Simulation summary

With rev-vdW-DF2, we obtain for an atomically thin sheet of NiSO (180°-twisted bilayer, O-on-S stacking) an average DOS within approximately ±0.2 eV of the Fermi level of 0.911 states/eV per atom, a spin polarisation in the vicinity of the Fermi level of -13.37 %, a largest atomic spin magnetic moment of 0.640 μB and an interlayer binding energy of the bilayer of -0.016 J/m².
Measurements on Mo0.5W0.5Se2 (monolayer, P63/mmc) find an optical gap of 1.63 eV (monolayer, 12 K, photoluminescence). Calculations on WMoSe4 in P-6m2 with PBE0@PBE yield a computed band gap E_g of 1.86 eV.
Calculations on Ni2Co2Si3Ge in Pm with GGA-PBE yield a ρ_calc of 6.596 g/cm³, an average distance from each atom to its closest neighbor of 2.288 Å, a cell length a of 5.256 Å, a lattice parameter b of 3.213 Å, a lattice parameter c of 5.846 Å and a β angle of the conventional unit cell of 90.06 °.
Calculations on CoCuIn in P3m1 with GGA-PBE yield a net magnetic moment μ of 0.48 μB/atom.
Calculations on NbSTe in R3m with PBE+D3(BJ) yield a formation energy per atom of -0.80 eV per atom.
Calculations on CdMnCu2K2S4 in P-4m2 (SL with (m, n) = (1, 1)) with optB86b-vdW+U yield a net magnetic moment μ of 0.50 μB/atom.
Calculations on an atomically thin sheet of BiSbSe3 (bilayer, parallel stacking, Se over Sb) with r2SCAN+D3(BJ) (remark: doubtful) yield an EA of 4.86 eV.
With GGA-PBE, we obtain for BiNa2SbS3Se in Pmm2 (SL with (m, n) = (2, 2)) a ρ_calc of 4.737 g/cm³, an average distance from each atom to its closest neighbor of 2.792 Å, a cell length a of 5.687 Å, a lattice parameter b of 5.752 Å, a lattice parameter c of 11.83 Å and an average nearest-neighbor distance around Bi (CN = 6) of 2.858 Å.
With r²SCAN, we obtain for Sc2ZrAs2Se2 in Pmmm (remark: doubtful: it includes the strain energy of another functional's geometry) a formation energy per atom of -1.47 eV per atom.
With AM05, we obtain for InGaScN3 in Pc (SL with (m, n) = (2, 2)) an average electron effective mass of 0.22 m_0.
Calculations on NbYBe2Ge2 in P-3m1 with GGA-PBE yield a formation energy per atom of -0.48 eV per atom.
Calculations on InAlNSb in P3m1 with r²SCAN yield an average DOS within approximately ±0.4 eV of the Fermi level of 0.200 states/eV per atom.
With GGA-PBE, we obtain for PdAuLiO2 in Imm2 a ρ_calc of 8.767 g/cm³, an average distance from each atom to its closest neighbor of 2.076 Å, a cell length a of 2.991 Å, a lattice parameter b of 4.442 Å, a lattice parameter c of 9.759 Å and an average nearest-neighbor distance around Au (CN = 2) of 2.258 Å.
With HSEsol, we obtain for a sheet of PbSb2Te4 a computed smallest direct gap of 1.252 eV.
Calculations on Ga2InAlSb4 in P2221 (SL with (m, n) = (2, 2)) with r²SCAN yield an average DOS within approximately ±0.4 eV of the Fermi level of 0.382 states/eV per atom.
With rev-vdW-DF2, we obtain for Ge4SSeTe2 in Pm a cell length a of 4.540 Å, a lattice parameter b of 3.996 Å, a lattice parameter c of 11.20 Å, a ρ_calc of 5.368 g/cm³, an average distance from each atom to its closest neighbor of 2.628 Å and a β angle of the conventional unit cell of 90.54 °.